{"compound": "orthorhombic Rh1 Se7 Y8", "space_group": "No. 65", "system": "(010) surface plane", "method": "DFT-r2SCAN", "surface energy σ [J/m^2]": 0.66}
{"compound": "tetragonal Al2 Ca1 Na1 Pd8", "space_group": "No. 129", "method": "DFT-r2SCAN", "formation energy [eV atom⁻¹]": -0.57}
{"compound": "triclinic Bi1 K2 S2", "space_group": "No. 2", "method": "an optimally tuned hybrid (PBE-based)", "tuned amount of Fock exchange in the short range [%]": 30.3, "spread of the Wannier function used for tuning [Å²]": 2.09}
{"compound": "HfZr2O6", "space_group": "Pbca", "method": "DFT-r2SCAN", "cell volume per atom [Å³ per atom]": 11.7}
{"compound": "cubic Ga1 W15", "space_group": "No. 221", "method": "DFT-r2SCAN", "formation energy [eV atom⁻¹]": 0.06}
{"compound": "GaAl5P6", "space_group": "P31m", "method": "r2SCAN+rVV10", "calculated bandgap energy [eV]": 2.01}
{"compound": "ZrTaC2", "space_group": "R-3m", "method": "DFT-r2SCAN", "volumetric mass density [g/cm^3]": 10.26, "E_hull (compound itself excluded from the hull) [meV per atom]": -18, "atomization energy per atom [eV atom⁻¹]": 8.12, "electronic density of states at the Fermi level N(EF) [per eV per atom]": 0.27}
{"compound": "monoclinic Ag7 F4 Pd1", "space_group": "No. 10", "method": "r2SCAN, with the LDA for the positron", "perfect-crystal positron annihilation lifetime [ps]": 134}
{"compound": "tetragonal Al3 Bi1 Ti5", "space_group": "No. 139", "method": "DFT-r2SCAN", "cell volume per atom [Å³ per atom]": 17.5}
{"compound": "monoclinic B2 Mn1 Rh1", "space_group": "No. 14", "method": "DFT-r2SCAN", "cell volume per atom [Å³ per atom]": 9.3}
{"compound": "CaPtGa2", "space_group": "Cmcm", "system": "(010) surface, slab: large", "method": "RPBE", "RPBE adsorption energy of C [eV]": 3.56, "CO adsorption energy (RPBE) [eV]": -0.59, "RPBE ΔΔE_ads (C − CO) [eV]": 4.15}
{"compound": "monoclinic Cd1 In1 Na1 S4 Sr1", "space_group": "No. 10", "method": "r2SCAN+rVV10", "volumetric mass density [g/cm^3]": 4.37, "atomization energy per atom [eV atom⁻¹]": 3.74}
{"compound": "PtSi", "space_group": "I4/mcm", "method": "DFT-r2SCAN", "elastic shear modulus [GPa]": 41, "Young's modulus E [GPa]": 112}
{"compound": "chalcopyrite BeSiAs₂", "space_group": "No. 122", "system": "(110) surface plane", "method": "the study of adsorption in HSE06+D4 (starting from r2SCAN's structures)", "energy of adsorption of oxygen from D4-corrected HSE06 [eV]": -0.04, "energy of adsorption of sulfur from D4-corrected HSE06 [eV]": -0.38, "difference in adsorption energies ΔE_ads(O) − ΔE_ads(S) from D4-corrected HSE06 [eV]": 0.34}
{"compound": "RhCu2Be3", "space_group": "P-3m1", "method": "DFT-r2SCAN", "volumetric mass density [g/cm^3]": 7.16, "E_hull (compound itself excluded from the hull) [meV per atom]": 44, "atomization energy per atom [eV atom⁻¹]": 4.41, "electronic density of states at the Fermi level N(EF) [per eV per atom]": 0.35}
{"compound": "RHO-type zeolite silicon(IV) oxide", "method": "BEEF-vdW", "cell volume per atom [Å³ per atom]": 23.4, "experiment": "SiO2 (P3121): volume 12.56 Å³/atom (diffraction)"}